When trigonal AlGa2BN2As2 in P3m1 is calculated with MACE-MPA-0 (machine-learned potential), the wavenumber of the lowest-lying optical phonon at the Brillouin zone centre (negative if imaginary) is 54.75 1/cm. When trigonal Pb2Ag5O6 in P-31m ([0001]–[11-20] shear strain: +4.5%) is calculated with DFT-PBE, the electronic DOS in a window of about ±0.4 eV centered on the Fermi energy is 0.103 states/eV per atom. We ran DFT-PBEsol on Co2SiO4 in Fd-3m (spins ferromagnetic) and found that its electronic DOS in a window of about ±0.4 eV centered on the Fermi energy is 0.547 states/eV per atom, its spin polarization near the Fermi level is -99.23 % and its maximum local spin moment is 2.530 Bohr magnetons. In the lab, Co2SiO4 (olivine, Pnma) shows an ordered moment of 3.37 μB (single crystal, for Co, 2.5 K, Co2 site (x,1/4,z), total moment, single-crystal neutron diffraction). When wurtzite GaP in P63mc is calculated with HSE06@PBE, the calculated band gap is 2.2 eV. In the lab, GaP (P63mc) shows a band gap of 2.19 eV (nanostructure, film, 10 K, photoluminescence excitation). We ran DFT-PBE on CdZnW2O8 in P2 (+4.5% shear strain between [001] and [010]) and found that its CBM effective mass is 1.66 m0. When wurtzite InAs in P63mc (+2% uniaxial strain along [1-100], other dimensions held) is calculated with GFN1-xTB (tight binding) (remark: without LO-TO splitting), the highest Γ-point phonon frequency is 225 1/cm. In the lab, InAs (P63mc) shows a highest zone-centre phonon of 217.2 cm⁻¹ (nanostructure, 78 K, Raman scattering). When cubic MgSn in Fm-3m is calculated with DFT-PBEsol, the electronic DOS in a window of about ±0.2 eV centered on the Fermi energy is 0.602 states/eV per atom and the mean Fermi velocity ⟨vF⟩ is 9.867 10⁵ m/s. We ran rev-vdW-DF2 on orthorhombic Pb2AlPd3Cl2 in Imm2 and found that its theoretical density is 7.619 g/cm³, its average nearest-neighbor distance ⟨dNN⟩ is 2.636 Å, its lattice parameter a is 3.884 Å, its cell length b is 4.536 Å, its c-axis lattice parameter is 20.58 Å and its average first-shell bond length around the Cl site is 2.690 Å. When tetragonal Au in I4/mmm is calculated with EAM (force field) (remark: doubtful), the average volume per atom is 17 A^3/atom. In the lab, Au (Fm-3m) shows a volume of 16.88 Å³/atom (293 K, diffraction). We ran DFT-PBEsol on a sheet of BePTe3 and found that its calculated band gap is 0.3 eV. When AgCuAl2 in Fm-3m is calculated with LDA (VWN), the electronic DOS in a window of about ±0.2 eV centered on the Fermi energy is 0.412 states/eV per atom and the mean Fermi velocity ⟨vF⟩ is 9.543 10⁵ m/s. When orthorhombic Ti2N2ClBr in Pmm2 is calculated with optB88-vdW, the heat of formation is -1.8 eV per atom. When Ba3Ti2SnO9 in Pmm2 is calculated with DFT-PBE (remark: doubtful), the hole effective mass (harmonic mean over directions) is 1.206 m0. When rhombohedral Zn3MgSe4 in R3m is calculated with revTPSS (remark: doubtful: it includes the strain energy of another functional's geometry), the heat of formation is -0.8 eV per atom. We ran DFT-PBEsol on dolomite-type CaB2SnO6 (pressurized to 3 GPa) and found that its static dielectric constant κ is 9. We ran DFT-PBEsol on tetragonal Ni3Co3FeMn in P4mm and found that its heat of formation is 0.0 eV per atom. When cubic ZrBaO3 is calculated with PBEsol+SOC (remark: doubtful), the hole effective mass (harmonic mean over directions) is 1.230 m0. We ran DFT-PBEsol on orthorhombic AuCoB2 in Amm2 and found that its electronic DOS in a window of about ±0.2 eV centered on the Fermi energy is 0.463 states/eV per atom and its mean Fermi velocity ⟨vF⟩ is 2.914 10⁵ m/s. When rocksalt SnSe in Fm-3m ((001)-plane biaxial strain: +2%) is calculated with PET-OMat-S (machine-learned potential), the strain energy per atom is 8.113 meV atom⁻¹ and the average in-plane stress (tensile positive) is 2.221 GPa. When trigonal SnCd2MgO4 in P3m1 (cell parameters taken from MgCd2ZnO4) is calculated with DFT-HSE06, the calculated band gap is 0.0 eV. When monoclinic As2SiWO8 in Pm is calculated with MS2 (remark: doubtful: it includes the strain energy of another functional's geometry), the heat of formation is -1.6 eV per atom. We ran DFT-PBEsol on trigonal ZrHgNSb in P3m1 (remark: doubtful) and found that its electronic DOS in a window of about ±0.2 eV centered on the Fermi energy is 0.198 states/eV per atom. When monoclinic ZnHgS2 in Cm (-3% uniaxial deformation along [010]) is calculated with SCAN, the hole effective mass (harmonic mean over directions) is 0.281 m0. We ran RPBE on hexagonal MoSn3Se8 in P-6m2 and found that its electronic DOS in a window of about ±0.4 eV centered on the Fermi energy is 0.462 states/eV per atom. When CoMoSi4 in Cmmm is calculated with PET-OMat-S (machine-learned potential), the heat of formation is -0.1 eV per atom. We ran DFT-PBEsol on trigonal Ge6O in P-31m (pressurized to 5 GPa) and found that its lattice parameter a is 5.264 Å, its theoretical density is 6.677 g/cm³, its average nearest-neighbor distance ⟨dNN⟩ is 2.274 Å, its min. Ge–1NN distance is 2.274 Å, its maximum first-shell Ge–neighbour separation r_max is 2.274 Å and its change in cell volume is -5.533 %. When hexagonal Zn3Pd in P-6m2 is calculated with DFT (LDA), the θD from the mean sound velocity is 339.0 K. When monoclinic PdCoFe2B2 in Cm is calculated with SevenNet-0 (machine-learned potential), the shear modulus (VRH average) is 65.64 GPa and the polycrystalline Young's modulus (Hill) is 179.3 GPa. When cubic AlRuZrMg in F-43m is calculated with SevenNet-l3i5 (machine-learned potential), the B0 is 118 GPa. When wurtzite AlAs is calculated with DFT-r2SCAN, the average volume per atom is 23 A^3/atom. In experiments on AlAs (F-43m), the volume is 22.67 Å³/atom (diffraction). When trigonal Mo2S3Se in P3m1 (+3.6% uniaxial deformation along [11-20]) is calculated with DFT (LDA), the calculated smallest direct gap is 1.163 eV. We ran r2SCAN+D3(BJ) on PHF2 in P212121 and found that its average volume per atom is 12 A^3/atom.